TiGeO4 (Cmmm), (010) face, 9.6 Å thick film | DFT-PBE | electron affinity (EA) 6.62 eV
TiNb3Ru6Al2 (P-3m1) | PET-OMat-S (machine-learned potential) | bulk modulus B 217 GPa
titania (P3121), fluorine dopant on an oxygen site, on 1 of 18 sublattice sites | DFT-r2SCAN | total spin magnetic moment of the cell 0.926 Bohr magnetons | maximum site-projected spin moment 0.202 Bohr magnetons
In2PSb (P3m1), (11-20) surface, 17.8 Å film | DFT-PBE | surface formation energy 0.27 J/m^2
Rb2AgSb (Cmcm) | DFT-PBEsol (remark: doubtful) | εs 11.6
Ag11CuSn4 (Fmm2) | DFT-PBE | electronic density of states near the Fermi level (within about 0.4 eV) 0.279 states/eV per atom
BN (F-43m) | PBE+D3(BJ) | mean atomic volume 5.9 Å³ per atom; vs lab value: volume = 5.91 Å³/atom (diffraction)
HfNbC2 (R-3m), boron dopant on a carbon site, on 1 of 14 sublattice sites | DFT-PBE | a 3.227 Å | lattice constant c 15.87 Å | avg. dopant–NN distance (6 neighbors) 2.310 Å | ΔV_atom/V_atom 0.674 %
In2Ga2AlAs5 (R3m), (11-20) face, 6.3 Å thick film | DFT-PBE | electron affinity (EA) 4.60 eV
HfSTe (P3m1), Cl substituting for S, 1 in 9 | optB88-vdW | substitution energy E_sub 0.40 eV
rutile magnesium difluoride (P42/mnm), (100) face, 11.7 Å thick film | DFT-PBE | surface formation energy 0.67 J/m^2
TiPtSi (Pnma) | r2SCAN+SOC (remark: doubtful: it includes the strain energy of another functional's geometry) | ΔEf -1.06 eV/atom
Mn3Sn (P63/mmc) | SevenNet-l3i5 (machine-learned potential) | mean atomic volume 14.3 Å³ per atom; vs lab value: volume = 15.77 Å³/atom (diffraction)
hexagonal Laves phase HfAl2, (10-10) face, 4.5 Å thick film | DFT-PBE | E_vac − EF 3.86 eV
gamma-GaSe (R3m), neutral Ga vacancy (site 2 of 2), under -1.5% of biaxial strain in the (0001) plane, 28-atom cell, Se-rich | PET-OMAD-S+D3(BJ) (machine-learned potential) | formation enthalpy 0.96 eV
Ti2CN (P4/mmm), (110) face, 10.7 Å thick film | DFT-PBE | surface formation energy 1.40 J/m^2